Crystal  Symmetry  Case  Theory  Remark  Highest-frequency Γ mode without LO–TO splitting [1/cm]  lab value
Co-Pt-Al compound Co$_{2}$PtAl$_{3}$  No. 123  -  rev-vdW-DF2  without LO-TO splitting  377  -
LiCd2GaSe4  I-42m  -  MACE-MPA-0+D3(BJ) (machine-learned potential)  without LO-TO splitting  346  -
manganese chromium silicide (Mn$_{2}$CrSi)  No. 139  -  r2SCAN meta-GGA  doubtful: it relaxed to a cell whose proportions differ from the given one's by over 8%; without LO-TO splitting  362  -
Co-Cu compound Co$_{7}$Cu  No. 44  -  MACE-MPA-0 (machine-learned potential)  without LO-TO splitting  266  -
W3Mo4  Fmm2  -  MACE-MPA-0 (machine-learned potential)  without LO-TO splitting  234  -
InAl$_{5}$As$_{4}$Sb$_{2}$  No. 156  -  SOGGA  without LO-TO splitting  352  -
chromium aluminum carbide (Cr$_{3}$Al$_{2}$C$_{2}$)  No. 65  -  PET-OMat-S (machine-learned potential)  not the ground state; without LO-TO splitting  519  -
K-Al compound KAl$_{6}$  No. 221  -  PET-OMAD-S (machine-learned potential)  without LO-TO splitting  518  -
Co-Ni compound CoNi$_{3}$  No. 139  -  PET-OMat-S (machine-learned potential)  without LO-TO splitting  276  -
Ba$_{2}$P$_{2}$O$_{7}$  No. 12  -  MACE-MPA-0 (machine-learned potential)  without LO-TO splitting  1024  -
Fe-Ni-Al compound FeNiAl$_{2}$  No. 123  -  DFT (PBEsol)  without LO-TO splitting  393  -
C20H8S2  P21/c  at 1.5 GPa  r2SCAN+D3(BJ)  without LO-TO splitting  3217  -
AgPS2  P4mm  -  DFT (PBEsol)  without LO-TO splitting  485  -
Pt2Al3  P-3m1  +2.4% uniaxial strain along [0001], other dimensions held  DFT (PBEsol)  without LO-TO splitting  327  -
Al4PAsSb2  I-42m  -  PET-OMat-S (machine-learned potential)  without LO-TO splitting  385  -
C$_{18}$H$_{8}$B$_{2}$N$_{4}$O$_{4}$  No. 2  at 3 GPa  r2SCAN+D3(BJ)  without LO-TO splitting  3301  -
Ir-Pt-Pd compound Ir$_{2}$PtPd  No. 123  -  SevenNet-l3i5 (machine-learned potential)  without LO-TO splitting  169  -
Pb$_{4}$BiSbBr$_{2}$  No. 10  -  PET-OMat-S (machine-learned potential)  without LO-TO splitting  109  -
U-Ta compound U$_{2}$Ta  No. 191  -  r2SCAN meta-GGA  without LO-TO splitting  151  -
cesium indium hydride (Cs$_{2}$InH$_{5}$)  No. 123  -  DFT (PBEsol)  without LO-TO splitting  1326  -
purple plague (AuAl$_{2}$)  No. 225  -  r2SCAN+D4  without LO-TO splitting  272  -
tetragonal CsO$_{2}$  -  +2.4% biaxial strain in the (001) plane, other dimensions held  DFT (PBEsol)  without LO-TO splitting  1189  unstrained CsO2 (I4/mmm): highest zone-centre phonon = 1137 cm⁻¹ (300 K, Raman)
Au$_{5}$SbS$_{4}$  No. 2  -  PET-MAD-S 1.6 (machine-learned potential)  without LO-TO splitting  354  -
Bi$_{2}$SeO$_{6}$  No. 68  -  MACE-MPA-0 (machine-learned potential)  without LO-TO splitting  773  -
cesium tantalum chloride (CsTaCl$_{6}$)  No. 12  -  DFT (PBEsol)  without LO-TO splitting  372  -
ordered InP$_{0.5}$Sb$_{0.5}$  No. 26  -  PET-MAD-S 1.6 (machine-learned potential)  without LO-TO splitting  309  -
Cd-Cu compound CdCu$_{8}$  No. 139  -  DFT (PBEsol)  without LO-TO splitting  232  -
InAl4AsSb4  Imm2  -  PET-OMAD-S (machine-learned potential)  without LO-TO splitting  334  -
Al3P2As  P3m1  -  GFN1-xTB (tight binding)  without LO-TO splitting  414  -
Co-Ni-Al compound CoNi$_{3}$Al$_{4}$  No. 123  -  PET-OMat-S (machine-learned potential)  without LO-TO splitting  365  -
Nb-Ag compound Nb$_{4}$Ag$_{3}$  No. 191  -  DFT (PBEsol)  without LO-TO splitting  308  -
ordered CaMg$_{0.5}$Hg$_{0.5}$Bi$_{2}$  No. 119  -  MACE-MPA-0 (machine-learned potential)  without LO-TO splitting  196  -